First-principles data

O6Pb2RuSr (P2_1/c), (001) facet, 12.4 Å thick film; PBEsol; surface energy 0.59 J/m2
caesium iodate (Pmn2_1), (110) facet, 15.0 Å thick film; N12; calculated band gap 3.57 eV [observed: bulk CsIO3 (R3m): band gap = 4.2 eV (powder)]
Ge2SbTe4 (C2/m), (110) surface, 3.9 Å film; r2SCAN; surface energy 0.20 J/m2
CdSeSnTe (R3m), isolated sheet, 2-layer stack; r2SCAN+D3(BJ); mean distance to the nearest neighbour 2.760 Å; height between the outermost atoms 13.35 Å; mean spacing of the layers 8.201 Å